When rhombohedral ScInGa₂O₆ [R3, #146] is calculated with DFT (PBEsol) (remark: doubtful), the hole conductivity effective mass (directional harmonic mean) is 1.944 m_0.

As measured, WS2 (single layer, P63/mmc) has a hole mass of 0.4 m_e (monolayer, film, 110 K, ARPES). When hexagonal tungsten disulphide (WS₂) [P6₃/mmc, #194] (+1.5% axial strain along [11̄00] at fixed cross-section) is calculated with GFN1-xTB (tight binding), the hole conductivity effective mass (directional harmonic mean) is 0.625 m_0, the strain energy is 2.355 meV atom⁻¹ and the uniaxial tensile stress (negative in compression) is 2.896 GPa.

We ran r2SCAN+rVV10 on trigonal Cu₂InAlO₄ [P3̄m1, #164] (in the unit cell of Cu₂GaAlO₄) (remark: doubtful) and found that its hole conductivity effective mass (directional harmonic mean) is 0.893 m_0.

We ran DFT (PBE) on cubic ZrPtGe [F4̄3m, #216] and found that its hole conductivity effective mass (directional harmonic mean) is 0.394 m_0, its shear modulus (VRH average) is 60.28 GPa, its E_VRH is 160.0 GPa, its elastic stiffness constant C11 is 210.2 GPa and its elastic stiffness constant C12 is 126.0 GPa.